rev-vdW-DF2 predicts that H4CoO2F2 (space group C2/m) has a maximum atom-resolved spin moment of 2.644 Bohr magnetons.
DFT-PBEsol predicts that Au2CuSn4 (space group C2/m) (+4.5% biaxial strain in the (010) plane) (remark: doubtful) has an elastic strain energy of 22.29 meV per atom.
DFT-PBEsol gives MoCo$_{3}$Si$_{4}$ (space group R3, rhombohedral) (biaxially strained by +3% in the (10$\bar{1}$0) plane) a calculated energy gap of 0.0 eV.
DFT-PBEsol gives LiCu3 (space group Pm-3m) a volumetric mass density of 7.081 g cm⁻³, an average nearest-neighbour interatomic distance of 2.540 Å, a cell length a of 3.592 Å and an average of the 12 shortest interatomic distances from the Li site of 2.540 Å.
HSE06+D3(BJ) predicts that TaF$_{3}$Br (space group C2/m, monoclinic) has an E$_{form}$ of -2.6 eV per atom.
PET-MAD-S 1.6 (machine-learned potential) predicts that TaZr$_{2}$SiGe (space group Pmc2$_{1}$, orthorhombic) (remark: without LO-TO splitting) has an ω$_{max}$(Γ) of 389 1/cm.
DFT-PBEsol gives ErNiGa$_{5}$ (space group P4/mmm, tetragonal) a volumetric mass density of 8.264 g cm⁻³, an average nearest-neighbour interatomic distance of 2.584 Å, a cell length a of 4.167 Å, a lattice constant c of 6.648 Å and an average of the 14 shortest interatomic distances from the Er site of 2.976 Å.
r²SCAN+D3(BJ) predicts that Pt3PdSe8 (space group P2/m) (remark: doubtful: the gap is so narrow that the bands may be crossed or inverted) has a calculated energy gap of 0.1 eV.
r²SCAN+D3(BJ) predicts that SO$_{3}$ (space group P2$_{1}$/c, monoclinic) has a V/N of 13 Å^3/atom. In the lab, it shows a volume of 13.78 Å³/atom (diffraction).
HSE06@PBE gives rock-salt NaF (biaxially strained by +0.8% in the (001) plane) a calculated energy gap of 8.4 eV. Experimentally, unstrained NaF (Fm-3m) has a band gap of 11.0 eV.
DFT-PBEsol predicts that Mg$_{3}$HgZn$_{4}$Te$_{8}$ (space group P3m1, trigonal) has a V/N of 31 Å^3/atom.
DFT-PBEsol gives Ti4NbCo5 (space group P4/mmm) (-1.6% biaxial strain in the (100) plane) a V/N of 13 Å^3/atom.
DFT (LDA) predicts that HfSi (space group P6$_{3}$/mmc, hexagonal) has an E$_{form}$ of -0.1 eV per atom. When HfSi (Pnma) is measured, the formation enthalpy is -34 kcal/mol (298 K, listed as formation energy).
OFR2 predicts that Cu$_{2}$SnSe$_{2}$Te (space group Imm2, orthorhombic) (remark: doubtful: it includes the strain energy of another functional's geometry) has an E$_{form}$ of -0.2 eV per atom.
SevenNet-l3i5 (machine-learned potential) gives Sr$_{4}$Al$_{6}$O$_{12}$S (space group I$\bar{4}$3m, cubic) a longitudinal sound speed in the polycrystalline material of 6.528 km s⁻¹, a S-wave velocity of the polycrystalline material of 3.255 km s⁻¹ and a Debye temperature derived from elastic moduli of 416.8 K.
DFT-r2SCAN gives RePd7Pt (space group Imm2) a V/N of 15 Å^3/atom.
DFT-r2SCAN predicts that LiHSe (space group Pmc2$_{1}$, orthorhombic) has a calculated minimum vertical band gap of 3.186 eV.
DFT-PBEsol gives In$_{2}$Ga$_{2}$PSb$_{3}$ (space group R$\bar{3}$m, rhombohedral) a V/N of 23 Å^3/atom.
r²SCAN+D3(BJ) gives C10H4Bi2S2 (space group P21/c) a cell length a of 3.530 Å, a b-axis lattice constant of 8.968 Å, a lattice constant c of 16.29 Å, a volumetric mass density of 3.945 g cm⁻³, an average nearest-neighbour interatomic distance of 1.383 Å and an interaxial angle β in the conventional cell of 98.13 °.
DFT-r2SCAN predicts that CoNi$_{12}$Ag$_{3}$ (space group P4/mmm, tetragonal) has a net spin moment of 0.6 μB/atom.
r²SCAN+D3(BJ) gives C$_{22}$H$_{12}$Te$_{4}$ (space group P$\bar{1}$, triclinic) (remark: doubtful: two programs disagree under rVV10) an orientationally averaged effective hole mass (harmonic average) of 2.373 mₑ.
DFT-PBEsol predicts that Cd$_{2}$Sc$_{3}$AlO$_{8}$ (space group R$\bar{3}$m, rhombohedral) has an E$_{form}$ of -2.8 eV per atom.
DFT-HSE06 gives Rb$_{3}$NbTe$_{4}$ (space group I$\bar{4}$3m, cubic) a calculated minimum vertical band gap of 1.843 eV, an elastic tensor component C$_{11}$ of 24.12 GPa, an elastic tensor component C$_{12}$ of 3.73 GPa and an elastic tensor component C$_{44}$ of -2.99 GPa.
MACE-MPA-0 (machine-learned potential) predicts that Tl2NiSnTe4 (space group I-42m) has an E$_{form}$ of -0.2 eV per atom.
DFT-HSE06 predicts that NiAgCu$_{6}$ (space group Pmm2, orthorhombic) (biaxially strained by +2% in the (010) plane) has a density of states N(E) averaged over approximately E$_{F}$ ± 0.2 eV of 0.282 states/eV per atom, an elastic strain energy of 7.447 meV per atom and a mean in-plane stress σ$_{∥}$ (positive = tensile) of 4.354 GPa.
DFT-PBEsol gives Rh$_{7}$Ge (space group Pmm2, orthorhombic) a V/N of 14 Å^3/atom.
DFT-PBEsol predicts that Ba$_{2}$SrHf$_{3}$O$_{9}$ (space group Cmmm, orthorhombic) has a V/N of 14 Å^3/atom.
DFT-r2SCAN predicts that AgPS$_{3}$ (space group Immm, orthorhombic) has a calculated energy gap of 1.2 eV.
SG4 gives Hf2Ni2Au (space group P4/mbm) (-2% biaxial strain in the (100) plane) a density of states N(E) averaged over approximately E$_{F}$ ± 0.2 eV of 0.500 states/eV per atom, an elastic strain energy of 11.90 meV per atom and a mean in-plane stress σ$_{∥}$ (positive = tensile) of -6.291 GPa.
DFT-PBEsol predicts that Ga$_{3}$Al$_{2}$P$_{4}$Sb (space group R3m, rhombohedral) has a V/N of 22 Å^3/atom.
DFT-PBEsol gives ZrTiO$_{4}$ (space group I4$_{1}$md, tetragonal) (at 12 GPa) (remark: without LO-TO splitting) an ω$_{max}$(Γ) of 848 1/cm. In the lab, ZrTiO4 (zirconium titanate, Zr/Ti disordered, Pbcn) at ambient pressure shows a highest zone-centre phonon of 790 cm⁻¹ (powder, Raman spectroscopy).
DFT-PBEsol gives Cd$_{5}$S$_{2}$Se$_{2}$Te (space group P1, triclinic) (Cm site ordering, fraction of unlike pairs = 58%) a density of states N(E) averaged over approximately E$_{F}$ ± 0.4 eV of 0.175 states/eV per atom and a configurational energy (C2/m ordering taken as zero) of -0.293 meV per atom.